r2SCAN meta-GGA gives β-Bi2Ti4O11 (+1% strain along the [010] axis, no transverse cell relaxation) (remark: without LO-TO splitting) a highest phonon wavenumber at q = 0 (without LO–TO splitting) of 890 1/cm.
HSE06 hybrid DFT gives NaAlSe2 in C2/c, monoclinic ((001) in-plane biaxial strain of +1.6%) (remark: without LO-TO splitting) a highest phonon wavenumber at q = 0 (without LO–TO splitting) of 430 1/cm.
r2SCAN meta-GGA gives Hg5Zn2Te7 in I-4m2, tetragonal (remark: without LO-TO splitting) a highest phonon wavenumber at q = 0 (without LO–TO splitting) of 174 1/cm.
r2SCAN+D3(BJ) gives FrRbK2OI2 in I4mm, tetragonal (remark: without LO-TO splitting) a highest phonon wavenumber at q = 0 (without LO–TO splitting) of 269 1/cm.
DFT (PBEsol) gives ScRhTe in F-43m, cubic (remark: without LO-TO splitting) a highest phonon wavenumber at q = 0 (without LO–TO splitting) of 226 1/cm.
PET-OMat-S (machine-learned potential) gives Pb2CGe in P-4m2 (remark: without LO-TO splitting) a highest phonon wavenumber at q = 0 (without LO–TO splitting) of 419 1/cm.
DFT (PBEsol) gives CrCo5 in P-62m, hexagonal (remark: doubtful; without LO-TO splitting) a highest phonon wavenumber at q = 0 (without LO–TO splitting) of 320 1/cm.
HSE12s predicts that Ti2Ag in I4/mmm, tetragonal (remark: without LO-TO splitting) has a highest phonon wavenumber at q = 0 (without LO–TO splitting) of 315 1/cm.
HSE06 hybrid DFT gives PtAl4Ga in P4/mmm, tetragonal (remark: without LO-TO splitting) a highest phonon wavenumber at q = 0 (without LO–TO splitting) of 325 1/cm.
r2SCAN+rVV10 gives PdGeS4 in P2/m, monoclinic (8 GPa) (remark: without LO-TO splitting) a highest phonon wavenumber at q = 0 (without LO–TO splitting) of 373 1/cm.
r2SCAN meta-GGA gives TlSbF6 in R-3m (+1.5% shear strain between [1-100] and [11-20]) (remark: without LO-TO splitting) a highest phonon wavenumber at q = 0 (without LO–TO splitting) of 628 1/cm.
SevenNet-l3i5 (machine-learned potential) gives NaInAs2O7 in C2 (remark: without LO-TO splitting) a highest phonon wavenumber at q = 0 (without LO–TO splitting) of 852 1/cm.
Stillinger-Weber (force field) gives CdZn3Se4 in R3m, rhombohedral (remark: without LO-TO splitting) a highest phonon wavenumber at q = 0 (without LO–TO splitting) of 329 1/cm.
PET-MAD-S 1.6 (machine-learned potential) gives LuGaO3 in R32, rhombohedral (remark: without LO-TO splitting) a highest phonon wavenumber at q = 0 (without LO–TO splitting) of 635 1/cm.
r2SCAN meta-GGA gives KGaO2 in P-3m1, trigonal (remark: without LO-TO splitting) a highest phonon wavenumber at q = 0 (without LO–TO splitting) of 564 1/cm.
DFT (PBEsol) gives Sr2Al2Si2PN5 in P1, triclinic (remark: without LO-TO splitting) a highest phonon wavenumber at q = 0 (without LO–TO splitting) of 950 1/cm.
DFT (PBEsol) gives RaSrMgMoO6 in F-43m, cubic (using the BaSrMgMoO6 cell parameters) (remark: without LO-TO splitting) a highest phonon wavenumber at q = 0 (without LO–TO splitting) of 802 1/cm.
r2SCAN+D3(BJ) gives GaCl in C2/m, monoclinic (applied [100]–[010] shear of +1.2%) (remark: without LO-TO splitting) a highest phonon wavenumber at q = 0 (without LO–TO splitting) of 321 1/cm.
DFT (PBEsol) gives MgHg4SeTe4 in R3m (remark: without LO-TO splitting) a highest phonon wavenumber at q = 0 (without LO–TO splitting) of 286 1/cm.
DFT (PBEsol) gives TaWRu3Co3 in P4mm, tetragonal (remark: without LO-TO splitting) a highest phonon wavenumber at q = 0 (without LO–TO splitting) of 246 1/cm.
vdW-DF-cx predicts that SrCu2Zn in R-3m, rhombohedral (remark: without LO-TO splitting) has a highest phonon wavenumber at q = 0 (without LO–TO splitting) of 223 1/cm.
HSE06 hybrid DFT predicts that RbBrF6 in R-3m, rhombohedral ((10-10) in-plane biaxial strain of +3%) (remark: without LO-TO splitting) has a highest phonon wavenumber at q = 0 (without LO–TO splitting) of 593 1/cm. Experiment gives unstrained RbBrF6 (R-3) a highest zone-centre phonon of 564 cm⁻¹ (powder, Raman spectroscopy at room temperature).
HISS predicts that MgZn3S2Te2 in C2 (remark: without LO-TO splitting) has a highest phonon wavenumber at q = 0 (without LO–TO splitting) of 352 1/cm.
optB88-vdW gives Ge6SiC in P3m1, trigonal (remark: without LO-TO splitting) a highest phonon wavenumber at q = 0 (without LO–TO splitting) of 599 1/cm.